First-principles data

Crystal  Symmetry  System  experimental value  Functional  Remark  Result
Ba<sub>2</sub>TiNbS<sub>6</sub>  P-3m1  (10-10) face, d<sub>slab</sub> = 5.8 Å  -  PBEsol  -  surface energy σ 0.31 J/m2
Fe<sub>2</sub>PtNi  C2/m  (010) face, d<sub>slab</sub> = 8.0 Å  -  PBE  -  WF 4.45 eV
Sc<sub>2</sub>AsPO<sub>8</sub>  I-4m2  -  -  TASK  -  effective mass of electrons 0.85 m₀
L10 PdPt  -  -  -  r2SCAN+D3(BJ)-ATM  -  cell volume per atom 15.0 Å3/atom
Cr<sub>2</sub>Te<sub>3</sub> (dichromium tritelluride)  R-3  -  Cr2Te3 (P-31c): density = 7 g/cm³  PBEsol  -  unit cell dimension a 6.768 Å; length of lattice vector c 17.92 Å; ρ<sub>calc</sub> 6.823 g/cm^3; average nearest-neighbor distance 2.683 Å; shortest interatomic distance d<sub>min</sub> 2.679 Å
WZ indium monophosphide  -  (10-10) face, d<sub>slab</sub> = 14.3 Å  InP (F-43m): surface energy = 0.86 J/m² (single crystal, (110) face, indentation bend fracture)  PBE  doubtful: it includes the strain energy of another functional's geometry  surface energy σ 0.50 J/m2
CaBiS<sub>2</sub>F  -  bromine-on-sulfur substitution (4-fold site) in a sheet, 12.5% Br-doped  -  PBE  -  calculated width of the largest electronic gap close to E<sub>F</sub> 0.212 eV; calculated HOMO-LUMO energy gap ΔE<sub>HL</sub> 0.000 eV
tungstenite (tungsten(IV) sulfide)  P6<sub>3</sub>/mmc  two-dimensional (2D) nanosheet, number of layers: 1  bulk WS2 (P63/mmc): smallest direct gap = 1.97 eV (spectroscopic ellipsometry)  r2SCAN+D3(BJ)  -  calculated lowest direct band-gap energy E<sub>dir</sub> 1.968 eV
GeSiO<sub>4</sub>  C222<sub>1</sub>  (110) face, d<sub>slab</sub> = 5.0 Å  -  vdW-DF-cx  doubtful: it includes the strain energy of another functional's geometry  surface energy σ 0.72 J/m2
SnGeO<sub>4</sub>  Cmmm  (010) face, d<sub>slab</sub> = 13.1 Å  -  PBE0@PBE  -  calculated electronic band gap 3.24 eV
SnSSe  -  sheet  -  LDA  doubtful  valence band maximum below the vacuum level 6.44 eV
NbW  Cmmm  (100) surface, 6.5 Å film  -  PET-OMAD-S (machine-learned potential)  -  surface energy σ 3.38 J/m2